CoIr₅(10-10) slab (P-62m, No. 189), slab thickness = 4.0 Å by PBEsol+SOC (remark: not the ground state) -> WF 5.25 eV
C₂FeY₂ (C2/m, No. 12) by r2SCAN meta-GGA (remark: doubtful) -> polycrystalline shear modulus in the Voigt-Reuss-Hill approximation 61.66 GPa, Young's modulus E in the Hill approximation 154.5 GPa, isotropic Poisson ratio (VRH) 0.253, polycrystalline longitudinal sound velocity 5.881 km s⁻¹, speed of sound (shear waves, polycrystal) 3.383 km s⁻¹, Debye temperature derived from elastic moduli 445.0 K
Mg2Au4CuSn (R-3m) by r2SCAN meta-GGA -> a-axis lattice constant 4.579 Å, length of lattice vector c 23.21 Å, D_calc 12.04 g cm⁻³, average nearest-neighbor distance ⟨dNN⟩ 2.710 Å, min. internuclear distance 2.677 Å
α-Cu3V2O8 (P-1), Cr substituting for Cu (4-fold site), 1 in 6 by HSE06 hybrid DFT (remark: doubtful) -> theoretical largest energy gap near the Fermi level 2.153 eV [measured: undoped Cu3V2O8 (P-1): band gap 2.18 eV (powder, diffuse reflectance)]
ClCs₄I₃ (Cmmm, No. 65), Rb substituting for Cs (next to 1 Cl and 5 I), 1 out of 16 by HSE06 hybrid DFT -> theoretical largest energy gap near the Fermi level 4.798 eV, theoretical energy separation between the highest filled and lowest empty states 4.798 eV
Mg3Lu2ScN3O3 (C2/m) by GGA-PBEsol -> polycrystalline longitudinal sound velocity 7.150 km s⁻¹, speed of sound (shear waves, polycrystal) 4.411 km s⁻¹, Debye temperature derived from elastic moduli 645.2 K
Ti3AgCu4 (Pmm2) by optB86b-vdW -> N(E) within ~0.4 eV of EF 0.836 states/eV per atom
CaNi3Si2 (P6/mmm), Sr substituting for Ca, 1 in 6 by r2SCAN meta-GGA -> substitutional energy 0.68 eV
Al₃MnS₈Zn₂ (R-3m, No. 166) by r2SCAN meta-GGA -> formation energy from the elements -1.13 eV/atom
IrLi₂Si₃ (P6₃/mmc, No. 194), neutral Si antisite on the Li site, 36-atom cell, chemical potentials of the pure elements by AM05 (remark: doubtful: it includes the strain energy of another functional's geometry) -> defect formation energy 1.44 eV
PS₂Sc₄Si(100) slab (I-4m2, No. 119), slab thickness = 5.2 Å by r2SCAN+rVV10 (remark: doubtful: it includes the strain energy of another functional's geometry) -> surface formation energy 0.96 J m⁻²
AlCuNi₂ (R-3m, No. 166) by PBEsol+DMFT -> largest lasting magnetic moment of any d shell in the paramagnetic regime 0.286 Bohr magnetons, max. instantaneous d moment 1.018 Bohr magnetons
mitrofanovite Pt3Te4 (R-3m), (11-20) surface, 8.0 Å film by GGA-PBEsol -> WF 4.81 eV
BaLu₂O₄ (I4₁/amd, No. 141), S substituting for O, 1 out of 16 by MACE-MPA-0 (machine-learned potential) -> substitutional energy 2.82 eV
F₈LuSrY (C2, No. 5) by r2SCAN meta-GGA -> cell volume per atom 13.0 A^3/atom
Ag₃BiSe₄ (Pmn2₁, No. 31), Cl substituting for Se (site 1 of 3), 1 out of 16 by r2SCAN meta-GGA -> N(E) within ~0.4 eV of EF 0.496 states/eV per atom
AgCdCuS₄Si (I-4, No. 82), Au substituting for Cd, 1 out of 4 by r2SCAN meta-GGA -> a-axis lattice constant 5.554 Å, length of lattice vector c 10.59 Å, average bond length at the dopant site (4 nearest neighbors) 2.508 Å, change in cell volume per atom -0.705 %
Mo₄YZr (F-43m, No. 216) by r2SCAN+SOC -> N(E) within ~0.4 eV of EF 0.868 states/eV per atom
Ca₂S₄Sn (Pbam, No. 55) by MACE-MPA-0 (machine-learned potential) -> formation energy from the elements -1.38 eV/atom
GeLa₂Rh (Amm2, No. 38), neutral Rh self-interstitial, supercell size: 24 atoms by r2SCAN meta-GGA -> N(E) within ~0.4 eV of EF 0.688 states/eV per atom
IrMg₃Zn₈ (P3m1, No. 156), neutral Zn antisite on the Mg site (next to 1 Ir, 3 Mg and 12 Zn), 36-atom cell, chemical potentials of the pure elements by r2SCAN+SOC (remark: doubtful: it includes the strain energy of another functional's geometry) -> defect formation energy 0.78 eV
Au4Ag3Al (P4/mmm) by AM05 -> N(E) within ~0.4 eV of EF 0.275 states/eV per atom
Nb7Ir6 (R-3m), (10-11) surface, 13.4 Å film by r2SCAN meta-GGA -> WF 4.42 eV
AlMgSn₂Sr (I-4m2, No. 119), Bi substituting for Sn, 1 out of 10 by HSE06 hybrid DFT -> substitutional energy -0.16 eV
CuSiO3 (Pmma), Bi substituting for Si, 1 in 6 by rVV10 (remark: not the ground state; doubtful: two programs disagree under rVV10) -> total magnetization of the cell 5 Bohr magnetons
Au₄BaSr, (100) surface slab, t_film ≈ 7 Å, surface ∥ parent {11-20}_hex, Ni replacing the outermost Au by GGA-PBEsol -> theoretical bandgap energy 0.00 eV
BaGa₂Ge₂(100) slab (I4/mmm, No. 139), slab thickness = 17.8 Å by r2SCAN meta-GGA -> WF 3.72 eV
Ba3Lu2O6 (I4/mmm), (101) surface, 12.6 Å film by HSE06 hybrid DFT -> average nearest-neighbor distance ⟨dNN⟩ 2.248 Å, slab thickness between the outermost nuclei 12.03 Å, min. internuclear distance 2.053 Å
niobium monoxide (Pm-3m, No. 221), Rh substituting for Nb, x_Rh = 16.7% by r2SCAN-L -> N(E) within ~0.4 eV of EF 0.372 states/eV per atom
Ge₃Se₃SnTe(11-20) slab (R3m, No. 160), slab thickness = 6.1 Å by r2SCAN meta-GGA -> surface formation energy 0.33 J m⁻²
CsNa2Bi (P-3m1), (0001) surface, 11.4 Å film by GGA-PBEsol (remark: doubtful: the gap is so narrow that the bands may be crossed or inverted) -> theoretical min. direct gap 0.117 eV
AsRhZr (Pnma, No. 62) by LAK (remark: doubtful: the average over energy may be far from the value at the Fermi level itself, and can even change the other way) -> N(E) within ~0.4 eV of EF 0.248 states/eV per atom